Simulation summary

* zinc blende HgSe: SevenNet-0 (machine-learned potential) polycrystalline longitudinal sound velocity 2.679 km/s, v$_{t}$ (polycrystal) 1.100 km/s, Debye temperature from elastic constants 118.2 K [observed: Debye temperature = 151 K]
* K$_{2}$TaVO$_{6}$ (Fm$\bar{3}$m, No. 225), in the unit cell of K$_{2}$TaNbO$_{6}$: PET-OMAD-S (machine-learned potential) polycrystalline longitudinal sound velocity 6.678 km/s, v$_{t}$ (polycrystal) 3.912 km/s, Debye temperature from elastic constants 553.9 K
* ScPtSb (F$\bar{4}$3m, No. 216), in the unit cell of ScNiSb: PET-OMat-S (machine-learned potential) polycrystalline longitudinal sound velocity 5.371 km/s, v$_{t}$ (polycrystal) 2.595 km/s, Debye temperature from elastic constants 325.7 K
* NbNi$_{4}$Sn (F$\bar{4}$3m, No. 216): PET-OMat-S (machine-learned potential) polycrystalline longitudinal sound velocity 5.088 km/s, v$_{t}$ (polycrystal) 2.254 km/s, Debye temperature from elastic constants 319.6 K
* PtAs2 (Pa-3): PET-OMAD-S (machine-learned potential) polycrystalline longitudinal sound velocity 4.797 km/s, v$_{t}$ (polycrystal) 2.687 km/s, Debye temperature from elastic constants 340.3 K [observed: Debye temperature = 325 K (approximate)]
* Sr2GaVO6 (Fm-3m): PET-OMat-S+D3(BJ) (machine-learned potential) polycrystalline longitudinal sound velocity 7.305 km/s, v$_{t}$ (polycrystal) 4.210 km/s, Debye temperature from elastic constants 614.2 K
* PdSi (Pm$\bar{3}$m, No. 221): PW91 polycrystalline longitudinal sound velocity 4.633 km/s, v$_{t}$ (polycrystal) 1.632 km/s, Debye temperature from elastic constants 225.7 K
* face-centered cubic Rh: PET-OMat-S (machine-learned potential) polycrystalline longitudinal sound velocity 5.961 km/s, v$_{t}$ (polycrystal) 3.412 km/s, Debye temperature from elastic constants 467.9 K [observed: longitudinal speed of sound = 6190 m/s, or 6.19 km/s (fcc, 293 K), transverse speed of sound = 3.64 km/s, Debye temperature = 512 K (compiled low-temperature limit)]
* TiCo2Be (Fm-3m): r²SCAN polycrystalline longitudinal sound velocity 7.426 km/s, v$_{t}$ (polycrystal) 4.300 km/s, Debye temperature from elastic constants 646.0 K
* cubic SrHfO3 (Pm-3m): PET-MAD-S 1.6+D3(BJ) (machine-learned potential) polycrystalline longitudinal sound velocity 6.452 km/s, v$_{t}$ (polycrystal) 3.788 km/s, Debye temperature from elastic constants 520.8 K [observed: SrHfO3 (orthorhombic perovskite, Pnma): longitudinal speed of sound = 6118 m/s (ceramic, 298 K, 91% dense, ultrasonic pulse-echo), transverse speed of sound = 3531 m/s, or 3.531 km/s (ceramic, 298 K, 91% dense, ultrasonic pulse-echo), Debye temperature = 490 K (ceramic, from elastic constants, 91% dense, ultrasonic pulse-echo)]
* PdCd$_{3}$ (Pm$\bar{3}$m, No. 221): CHGNet 0.3.0 (machine-learned potential) polycrystalline longitudinal sound velocity 3.224 km/s, v$_{t}$ (polycrystal) 1.084 km/s, Debye temperature from elastic constants 136.9 K
* SnSiO4 (F-43m): SevenNet-0+D3(BJ) (machine-learned potential) polycrystalline longitudinal sound velocity 7.245 km/s, v$_{t}$ (polycrystal) 3.011 km/s, Debye temperature from elastic constants 358.2 K
* Fe (Fm$\bar{3}$m, No. 225): MACE-MPA-0 (machine-learned potential) polycrystalline longitudinal sound velocity 4.272 km/s, v$_{t}$ (polycrystal) 2.897 km/s, Debye temperature from elastic constants 432.5 K [observed: Fe (Im-3m): transverse speed of sound = 3.23 km/s (293 K, isotropic solid); Fe (phase not stated): longitudinal speed of sound = 5950 m/s (polycrystal, 293 K, isotropic, unbounded solid); Fe (α, bcc, Im-3m): Debye temperature = 467 K]
* B2 HfRu (Pm$\bar{3}$m, No. 221): MACE-MPA-0 (machine-learned potential) polycrystalline longitudinal sound velocity 4.803 km/s, v$_{t}$ (polycrystal) 2.548 km/s, Debye temperature from elastic constants 329.2 K
* cubic perovskite CsSnF$_{3}$: GGA-PBEsol polycrystalline longitudinal sound velocity 3.827 km/s, v$_{t}$ (polycrystal) 1.908 km/s, Debye temperature from elastic constants 231.4 K
* body-centered cubic Nb: GFN1-xTB (tight binding) polycrystalline longitudinal sound velocity 4.262 km/s, v$_{t}$ (polycrystal) 2.108 km/s, Debye temperature from elastic constants 263.5 K [observed: longitudinal speed of sound = 4.92 km/s (polycrystal, 293 K), transverse speed of sound = 2.149 km/s (cubic, 0 K), Debye temperature = 275 K (low-temperature value)]